compound & symmetry & system & theory & result & measured \\
\hline
VTiLa2O6 & P2_1/c & - & r2SCAN & mean atomic volume 12.3 A^3/atom & - \\
Fe3Ca2O8 & P-1 & - & r2SCAN & mass density 4.02 g/cm³; cohesive energy per atom 5.22 eV atom⁻¹ & - \\
GdReN3 & P63/mmc & - & r2SCAN & mass density 9.75 g/cm³; decomposition energy ΔEd (compound minus competing phases) 292 meV/atom; cohesive energy per atom 5.76 eV atom⁻¹; DOS at the Fermi level 0.08 per eV per atom & - \\
B1 magnesium oxide & - & - & HSE06 & theoretical direct band gap 6.56 eV; mass density 3.61 g/cm³; decomposition energy ΔEd (compound minus competing phases) -1505 meV/atom & band gap 7.8 eV (magnesia), density 3.6 g/cm³ (periclase, cubic) \\
Zr3Te & I-4 & - & r2SCAN & formation energy -0.58 eV atom⁻¹ & - \\
GeReF8 & Amm2 & - & r2SCAN+rVV10 & formation energy -2.34 eV atom⁻¹ & - \\
rutile niobium dioxide & P4_2/mnm & compare: structure & LDA against the same structure & LDA energy relative to the lower-energy structure reported for its trial 30 meV/atom & - \\
Li9Mg3Ir4 & Pm-3m & - & r2SCAN & mean atomic volume 13.6 A^3/atom & - \\
Eu3In2C2 & I4/mmm & - & r2SCAN & site magnetic moment (max.) 6.73 Bohr magnetons; saturation magnetization 1.46 T; spin polarization ratio at the Fermi energy (absolute value) 49 %; FM stabilisation energy against the most favourable competing order 7 meV per magnetic atom & - \\
Nb3Si2 & P4/mbm & - & r2SCAN & mass density 7.01 g/cm³; decomposition energy ΔEd (compound minus competing phases) 16 meV/atom; cohesive energy per atom 6.43 eV atom⁻¹; DOS at the Fermi level 0.66 per eV per atom & - \\
cerium oxychloride & P4/nmm & - & r2SCAN+rVV10 & formation energy -3.47 eV atom⁻¹ & formation enthalpy -239 kcal/mol, or -3.45 eV/atom (298 K) \\
vacancy-ordered double perovskite cesium zirconium chloride & - & - & PBE & mean atomic volume 34.8 A^3/atom & volume 31.31 Å³/atom (diffraction) \\
GeReO4 & P2/c & - & r2SCAN & shear modulus 135.8 GPa; Young's modulus of elasticity 345 GPa & - \\
MgNa2Te2 & P-3m1 & - & r2SCAN+rVV10 & mass density 3.81 g/cm³; decomposition energy ΔEd (compound minus competing phases) 116 meV/atom; cohesive energy per atom 2.79 eV atom⁻¹ & - \\
SiHClF2 & Cmc2_1 & - & optB86b-vdW & theoretical direct band gap 6.83 eV & - \\
CoCs2O3 & C2/m & - & r2SCAN+rVV10 & net spin moment 0.00 μ_B/atom & - \\